Simulation summary

arsenopyrite (iron sulfarsenide), external pressure of 4.5 GPa / PET-OMAD-S (machine-learned potential) / bulk modulus 169 GPa [experiment: FeAsS (P21/c): bulk modulus = 123 GPa (powder, synchrotron X-ray diffraction in a diamond anvil cell to 28.2 GPa)]
trigonal Pb2 S1 Se2 Sn1 in P3̄m1, No. 164 / optB88-vdW (remark: doubtful) / hole mass (harmonic mean over directions) 0.118 m_e
tetragonal La1 Lu1 Nb2 O8 in I4̄, No. 82 / DFT-r2SCAN (remark: doubtful: two programs disagree under PBEsol) / mean electron effective mass 2.40 electron masses
Ni5GeSn in P4/mmm / BLYP / volume 14.2 Å³ per atom
tetragonal F4 Pd1 Zn1 in I4̄, No. 82 / DFT-PBEsol / mean electron effective mass 4.16 electron masses
HfTi3CN3 in Pm-3m / r2SCAN+rVV10 (remark: doubtful: it includes the strain energy of another functional's geometry) / formation energy -1.84 eV per atom
hexagonal Ga3 Ge2 Rh1 Zr3 in P6̄2m, No. 189 / PET-MAD-S 1.6 (machine-learned potential) / volume 17.3 Å³ per atom
RuCoPbO6 in P312, at 4 GPa / DFT-r2SCAN / volume 11.0 Å³ per atom
tetragonal Ag1 Cu1 In2 Se4 in I4̄, No. 82 / SevenNet-l3i5 (machine-learned potential) / volume 27.2 Å³ per atom
tetragonal Al3 Gd1 Sn1 in I4mm, No. 107 / LDA+U / net magnetic moment 1.46 μB per atom
orthorhombic As1 Ga5 N4 in Imm2, No. 44 / DFT-PBEsol / volume 13.1 Å³ per atom
tetragonal Ag1 Ba2 C1 Co1 in P4/mmm, No. 123, external pressure of 1.5 GPa / DFT-HSE06 / volume 24.3 Å³ per atom
trigonal Cd1 S3 Te1 Zn3 in P3m1, No. 156, +0.75% [11̄00] uniaxial strain / PET-MAD-S 1.6 (machine-learned potential) (remark: without LO-TO splitting) / highest zone-center phonon frequency 331 cm⁻¹
orthorhombic Ag1 Nb2 in Fmmm, No. 69 / DFT-HSE06 / formation energy 0.09 eV per atom
trigonal Hg1 S6 Zn5 in P3m1, No. 156 / DFT-PBEsol / bulk modulus 74 GPa
rhombohedral Re1 Ta4 in R3̄m, No. 166 / MACE-MPA-0 (machine-learned potential) / lowest optical phonon at the zone centre (negative if imaginary) 132.5 cm⁻¹